{"compound": "TiTaAl2", "space_group": "Pmmm", "method": "DFT (PBEsol)", "minimum optical phonon frequency ω_min at the Γ point (imaginary modes negative) [1/cm]": 91.81}
{"compound": "trigonal SnPt2S6", "space_group": "P-31m", "system": "(0001) biaxial strain, ε = -1%", "method": "PBE+D3(BJ)", "mean atomic volume [Å³/atom]": 20.1}
{"compound": "HfSTe", "system": "2D form", "method": "revPBE", "calculated direct band gap [eV]": 0.715}
{"compound": "orthorhombic Si5Ge2CSn2", "space_group": "Imm2", "system": "external pressure of 6 GPa", "method": "PET-MAD-S 1.6 (machine-learned potential)", "mean atomic volume [Å³/atom]": 19.6}
{"compound": "orthorhombic ordered ZrSi0.5Ge0.5", "space_group": "Pmmm", "method": "DFT-LDA", "mean atomic volume [Å³/atom]": 17.9}
{"compound": "MgAl3B8", "space_group": "Fmmm", "method": "DFT-LDA", "density of states N(E) averaged over approximately EF ± 0.4 eV [states/eV per atom]": 0.108}
{"compound": "cubic HfNiGe", "space_group": "F-43m", "system": "(001) biaxial strain, ε = -2%", "method": "DFT (PBE)", "remark": "without LO-TO splitting", "highest Γ-point phonon frequency [1/cm]": 252}
{"compound": "BSb", "system": "sheet", "method": "LDA+SOC", "vacuum work function [eV]": 4.11}
{"compound": "Sn2Se3Te", "space_group": "P-3m1", "method": "r²SCAN+D3(BJ)", "calculated density [g cm⁻³]": 6.000, "nearest-neighbor distance averaged over all atoms [Å]": 2.774, "a-axis length [Å]": 3.890, "unit-cell parameter c [Å]": 25.43, "mean Sn-site bond distance (CN = 6) [Å]": 2.775}
{"compound": "CaB6", "space_group": "Pm-3m", "method": "r2SCAN meta-GGA", "remark": "doubtful: differences from other cells or methods may come from unequal k-meshes, smearings or other settings; without LO-TO splitting", "highest Γ-point phonon frequency [1/cm]": 1274, "measured": "highest zone-centre phonon = 1279 cm⁻¹ (powder, Raman at ambient pressure)"}
{"compound": "orthorhombic EuPtAlGe2", "space_group": "Imm2", "method": "DFT (PBEsol)", "E_f [eV/atom]": -0.79}
{"compound": "HfNiSi4", "space_group": "P2/c", "system": "at 9 GPa", "method": "DFT (PBEsol)", "mean atomic volume [Å³/atom]": 13.2}
{"compound": "orthorhombic Bi2TaSbO8", "space_group": "Cmmm", "method": "r2SCAN meta-GGA", "calculated density [g cm⁻³]": 8.244, "nearest-neighbor distance averaged over all atoms [Å]": 2.033}
{"compound": "orthorhombic PbCd2SeTe2", "space_group": "Imm2", "method": "SevenNet-0 (machine-learned potential)", "mean atomic volume [Å³/atom]": 37.5}
{"compound": "orthorhombic WTiO4", "space_group": "Cmmm", "system": "(001) biaxial strain, ε = -0.75%", "method": "DFT (PBEsol)", "a-axis length [Å]": 6.578, "cell parameter along the b axis [Å]": 6.806, "unit-cell parameter c [Å]": 2.857, "calculated density [g cm⁻³]": 7.678, "nearest-neighbor distance averaged over all atoms [Å]": 1.962, "shortest Ti–neighbor distance in the first coordination shell [Å]": 1.958}
{"compound": "ordered WSe1.5S0.5", "system": "2D form, uniaxially strained by +1% along a shortest lattice vector", "method": "DFT (PBE)", "in-plane strain perpendicular to the loading direction [%]": -0.200}
{"compound": "bcc iron", "space_group": "Im-3m", "method": "DFT (PBE)", "net spin moment [μ_B/atom]": 2.15, "measured": "saturation moment per atom = 2.22 μB (bulk)"}
{"compound": "Sn2GeSiO8", "space_group": "Pmmm", "system": "+2% biaxial strain in the (100) plane", "method": "MACE-MPA-0 (machine-learned potential)", "strain-induced change in total energy [meV per atom]": 7.632, "average in-plane normal stress (+ tensile, − compressive) [GPa]": 5.434}
{"compound": "tetragonal PbGe5", "space_group": "I-4m2", "method": "r2SCAN meta-GGA", "density of states N(E) averaged over approximately EF ± 0.2 eV [states/eV per atom]": 0.060}
{"compound": "AsPSeTe2", "space_group": "R3m", "method": "PBE+D3(BJ)", "Voigt–Reuss–Hill shear modulus [GPa]": 30.69, "Hill Young's modulus EH [GPa]": 75.13, "elastic tensor component C11 [GPa]": 116.2, "elastic tensor component C12 [GPa]": 23.61, "elastic tensor component C13 [GPa]": 26.19}
{"compound": "orthorhombic LiH2OCl", "space_group": "Cmcm", "system": "(100) biaxial strain, ε = +1.5%", "method": "WC", "mean atomic volume [Å³/atom]": 10.9, "measured": "unstrained LiH2OCl (Cmcm): volume = 11.26 Å³/atom (173 K, diffraction)"}
{"compound": "InGaAl2N4", "space_group": "I-4", "system": "-1.2% uniaxial strain along [100]", "method": "r²SCAN+D3(BJ)-ATM", "remark": "without LO-TO splitting", "highest Γ-point phonon frequency [1/cm]": 729}
{"compound": "orthorhombic HfZr2SiO8", "space_group": "Pmmm", "method": "r2SCAN meta-GGA", "calculated density [g cm⁻³]": 6.176, "nearest-neighbor distance averaged over all atoms [Å]": 1.968, "a-axis length [Å]": 3.120, "cell parameter along the b axis [Å]": 6.605, "unit-cell parameter c [Å]": 6.746, "mean Zr-site bond distance (CN = 6) [Å]": 2.096}
{"compound": "hexagonal ordered Sn0.5Ge0.5", "space_group": "P6_3mc", "system": "(11-20) biaxial strain, ε = +1.2%", "method": "DFT (PBE)", "calculated VBM–CBM gap [eV]": 0.00}
{"compound": "tetragonal NbNiAl2", "space_group": "I-4m2", "method": "DFT (PBE)", "remark": "doubtful: it includes the strain energy of another functional's geometry", "E_f [eV/atom]": -0.27}
{"compound": "ZnSc2O4", "space_group": "Fd-3m", "method": "rigid-ion Morse (force field)", "B0 [GPa]": 168}
{"compound": "cubic Ta (tantalum)", "space_group": "Im-3m", "method": "SCAN", "B0 [GPa]": 212, "measured": "bulk modulus = 196.3 GPa (bcc, polycrystal, 298 K)"}
{"compound": "cubic BaSrTi2O6 (BST50)", "space_group": "Fm-3m", "system": "-1.5% strain applied along the [111] axis", "method": "rigid-ion Morse (force field)", "strain-induced change in total energy [meV per atom]": 2.725, "uniaxial stress σ (positive in tension) [GPa]": -4.683}
{"compound": "trigonal Mo2SSe2Te", "space_group": "P3m1", "system": "[11-20]–[0001] shear strain: +4.5%", "method": "DFT-LDA", "strain-induced change in total energy [meV per atom]": 2.475, "shear stress [GPa]": 0.834}
{"compound": "ZnCdP2S6", "system": "sheet", "method": "DFT (PBE)", "a-axis length [Å]": 6.146, "nearest-neighbor distance averaged over all atoms [Å]": 2.174, "thickness excluding van der Waals radii [Å]": 3.321, "shortest S–neighbor distance in the first coordination shell [Å]": 2.051, "distance from sulfur to the furthest atom in its first coordination sphere [Å]": 2.051}
{"compound": "ScAl3O6", "space_group": "R-3", "method": "DFT (PBEsol)", "minimum optical phonon frequency ω_min at the Γ point (imaginary modes negative) [1/cm]": 177.3, "average electronic part of the relative permittivity": 3.574, "directionally averaged long-wavelength refractive index": 1.891, "birefringence n∥ − n⊥ relative to the optic axis": -0.127}
{"compound": "orthorhombic Bi2FeAlO6", "space_group": "Pmm2", "system": "(001) biaxial strain, ε = -1%", "method": "DFT-LDA", "remark": "not the ground state; doubtful", "hole effective mass (harmonic mean over directions) [m_0]": 5.284}